DFT results

intermetallic Cu4Al (P-3m1) by hybrid DFT (HSE06) (remark: doubtful: it includes the strain energy of another functional's geometry) → E_f -0.03 eV/atom
CdMg2S2Se (Cmc21) by optB86b-vdW (remark: doubtful: it includes the strain energy of another functional's geometry) → E_f -1.21 eV/atom
intermetallic CoNi4 (C2/m) by MACE-MPA-0 (machine-learned potential) → E_f 0.00 eV/atom
RbNaCuP (P21/m) by DFT (PBEsol) → E_f -0.30 eV/atom
Hf2Zr3TiFeSe2 (Cm) by DFT (PBEsol) → E_f -0.68 eV/atom
D024 ZrPd3 (P63/mmc) by r2SCAN+SOC → E_f -0.85 eV/atom [lab value: formation enthalpy = -337.6 kJ/mol (powder, direct synthesis calorimetry)]
gamma-CsPbI3 (Pnma) by hybrid DFT (HSE06) → E_f -1.22 eV/atom [lab value: formation enthalpy = -538.9 kJ/mol (solution calorimetry in DMSO)]
Cd2Mg2STe3 (Cm) by DFT (PBEsol) → E_f -0.68 eV/atom
Ir7NiSnGe3 (iridium nickel tin germanide) (Cm) by hybrid DFT (HSE06) (remark: doubtful: it includes the strain energy of another functional's geometry) → E_f -0.17 eV/atom
Ba2HfO14Sn4Zr (C2) by hybrid DFT (HSE06) → E_f -2.37 eV/atom
LaPtI (lanthanum platinum iodide) (P-3m1), freestanding sheet, 1L nanosheet by mBEEF (remark: doubtful: it includes the strain energy of another functional's geometry) → E_f -1.52 eV/atom
CaCu2GeS4 (I-42m) by PBEsol+D3(BJ) (remark: doubtful: it includes the strain energy of another functional's geometry) → E_f -0.82 eV/atom